First-principles data

1. LiH (Fm-3m): GW (G₀W₀@LDA) theoretical Eg 4.63 eV
2. Ag4ClI3 (P3m1), +1.5% shear strain between [1-100] and [0001]: PBE+D3(BJ) theoretical Eg 1.10 eV
3. orthorhombic FeSbO4 (Cmmm), uniaxially strained by -1.2% along [010]: HSE06 theoretical Eg 3.20 eV
4. trigonal ordered Sb2Se0.75Te0.25 (P3m1), fixed Bi8Se3Te cell: r²SCAN+D3(BJ) theoretical Eg 0.00 eV
5. rhombohedral ScInGaAlS6 (R3): optB88-vdW theoretical Eg 1.56 eV
6. orthorhombic Ta2VC3 (Immm), +2.4% biaxial strain parallel to (001), zero out-of-plane strain: r2SCAN theoretical Eg 0.00 eV
7. orthorhombic CuInSn2O6 (Amm2): HSE03 theoretical Eg 0.00 eV
8. Cu3AsS4 (Pmn21), +1.6% biaxial strain in the (001) plane, other dimensions held: PBEsol0 theoretical Eg 1.59 eV; vs experimental value: unstrained Cu3AsS4 (Pmn21): band gap = 1.24 eV
9. tetragonal Mg2GaVP4 (I-4), +2% biaxial strain parallel to (100), zero out-of-plane strain: HSE06 theoretical Eg 0.72 eV
10. monoclinic LiAgSiO3 (Pm), fixed LiAgCO3 cell: PBE (remark: doubtful: the gap is so narrow that the bands may be crossed or inverted) theoretical Eg 0.03 eV
11. RuCoCuAl3 (Amm2), -1.2% uniaxial strain along [100]: PBE theoretical Eg 0.00 eV
12. monoclinic InGaO3 (Cm), uniaxially strained by +1% along [010]: PBE theoretical Eg 1.21 eV; vs experimental value: unstrained InGaO3 (β-Ga2O3 type, C2/m): band gap = 3.3 eV (approximate)